DFT (r2SCAN) run on cubic protactinium nickel germanide (PaNiGe) (F-43m, no. 216) finished: atomic volume = 19.4 Å3/atom
DFT (r2SCAN) run on tetragonal strontium copper titanium oxide (Sr4Cu2Ti2O11) (I4/mmm, no. 139) finished: atomic volume = 12.1 Å3/atom
DFT (r2SCAN) run on monoclinic sodium osmium oxide (NaOsO3) (P21/m, no. 11), without spin polarization finished: atomic volume = 10.8 Å3/atom
hybrid DFT (HSE06) run on marcasite ruthenium diphosphide finished: atomic volume = 14.3 Å3/atom [experimental value: volume = 14.42 Å³/atom (diffraction)]